When C2H4N4 [P21/c] (at 1.5 GPa) is calculated with CHGNet 0.3.0+D3(BJ) (machine-learned potential), the average volume per atom is 9.2 Å3/atom. Experiment gives C2H4N4 (P21/c) at ambient pressure a volume of 10.23 Å³/atom (200 K, diffraction).
When orthorhombic MoPt2 [Immm, No. 71] (at a pressure of 4 GPa) is calculated with r2SCAN, the average volume per atom is 14.9 Å3/atom. When MoPt2 (Immm) at ambient pressure is measured, the volume is 15.06 Å³/atom (diffraction).
When rhombohedral KNaSr2Cl6 [R3, No. 146] ((10-10) in-plane biaxial strain of -2.4%) is calculated with r2SCAN, the average volume per atom is 30.4 Å3/atom.
We ran HSEsol+SOC on tetragonal ZrAu4 [I4/m, No. 87] ((001) in-plane biaxial strain of +1%) and found that its average volume per atom is 17.4 Å3/atom.
When orthorhombic CuC2N3 [Cmcm, No. 63] is calculated with PET-MAD-S 1.6+D3(BJ) (machine-learned potential), the average volume per atom is 13.1 Å3/atom.
We ran HSE06 on La2CdZnSb2O2 [P-4m2] and found that its average volume per atom is 22.3 Å3/atom.
We ran HSE06+D3 on monoclinic C6Cl2N4S2 [P21/c, No. 14] and found that its average volume per atom is 16.2 Å3/atom. As measured, it has a volume of 15.53 Å³/atom (293 K, diffraction).
We ran PET-OMat-S (machine-learned potential) on LaHgGa [P63/mmc] and found that its average volume per atom is 25.7 Å3/atom.
When orthorhombic FeNi5 [Pmmm, No. 47] is calculated with EAM (force field), the average volume per atom is 11.0 Å3/atom.
When monoclinic TiPt2SSe5 [Cm, No. 8] is calculated with rev-vdW-DF2, the average volume per atom is 21.1 Å3/atom.
When trigonal ordered Sr0.25Ca0.75Au [P3m1, No. 156] is calculated with PBEsol, the average volume per atom is 29.1 Å3/atom.
We ran r2SCAN+D3(BJ) on orthorhombic CS2 [Cmce, No. 64] and found that its average volume per atom is 25.7 Å3/atom.
When MoPd4 [I4/m] (+2% biaxial strain in the (001) plane) is calculated with MACE-MPA-0 (machine-learned potential), the average volume per atom is 15.5 Å3/atom.
We ran PET-OMAD-S (machine-learned potential) on Hf4BP3 [Pm-3m] and found that its average volume per atom is 16.5 Å3/atom.
When Ge5SSe3Te [R3m] (R3m order with 7% unlike pairs) is calculated with PBEsol, the average volume per atom is 22.2 Å3/atom.
When orthorhombic Ta3NbW2Ag2 [Pmm2, No. 25] (at a pressure of 3 GPa) is calculated with r2SCAN, the average volume per atom is 17.1 Å3/atom.
We ran PBEsol on Ta5VRhNi [P1] (P1 order with 58% unlike pairs) and found that its average volume per atom is 15.8 Å3/atom.
When trigonal La3YAl2O9 [P3m1, No. 156] is calculated with MACE-MPA-0 (machine-learned potential), the average volume per atom is 13.7 Å3/atom.
When tetragonal MnFe2Sn [P4/mmm, No. 123] is calculated with PBEsol, the average volume per atom is 12.7 Å3/atom.
We ran HSE06 on Al3GaO4 [C2] (+2% biaxial strain in the (001) plane) and found that its average volume per atom is 13.3 Å3/atom.
We ran PET-OMat-S (machine-learned potential) on cubic CaRuO3 and found that its average volume per atom is 12.0 Å3/atom. In the lab, CaRuO3 (Pnma) shows a volume of 11.29 Å³/atom (diffraction).
When monoclinic SrLi2Se2 [C2/c, No. 15] is calculated with PBEsol, the average volume per atom is 24.0 Å3/atom.
When tetragonal Sc5Rh4Cu [P4/mmm, No. 123] is calculated with SG4, the average volume per atom is 16.4 Å3/atom.
We ran PET-OMat-S (machine-learned potential) on tetragonal Ca2Ti2As2OCl2 [I4/mmm, No. 139] ((001) in-plane biaxial strain of -0.75%) and found that its average volume per atom is 19.3 Å3/atom.
We ran PET-MAD-S 1.6+D3(BJ) (machine-learned potential) on Ga7AlTe2Se6 [P3m1] (at 4 GPa) and found that its average volume per atom is 23.4 Å3/atom.
We ran PET-OMAD-S (machine-learned potential) on W4Ta3Mo9 [Pm-3m] (+0.8% biaxial strain in the (110) plane) and found that its average volume per atom is 15.9 Å3/atom.
When rhombohedral GeSb3 [R-3m, No. 166] is calculated with PET-MAD-S 1.6 (machine-learned potential), the average volume per atom is 29.7 Å3/atom.
When trigonal SnZnTe2 [P3m1, No. 156] is calculated with PET-MAD-S 1.6+D3(BJ) (machine-learned potential), the average volume per atom is 32.9 Å3/atom.
When BaZrPd2Sb2 [P-3m1] (+3% biaxial strain in the (0001) plane) is calculated with MACE-MPA-0 (machine-learned potential), the average volume per atom is 26.1 Å3/atom.
When Pt2Ni3Pb4 [P3m1] (-0.75% biaxial strain in the (0001) plane) is calculated with SevenNet-0 (machine-learned potential), the average volume per atom is 19.6 Å3/atom.
We ran HSE06 on monoclinic Au2AgPd2Zn2 [C2/m, No. 12] and found that its average volume per atom is 15.8 Å3/atom.
We ran r2SCAN on Mn2PtPdNi2 [P4/mmm] and found that its average volume per atom is 13.4 Å3/atom.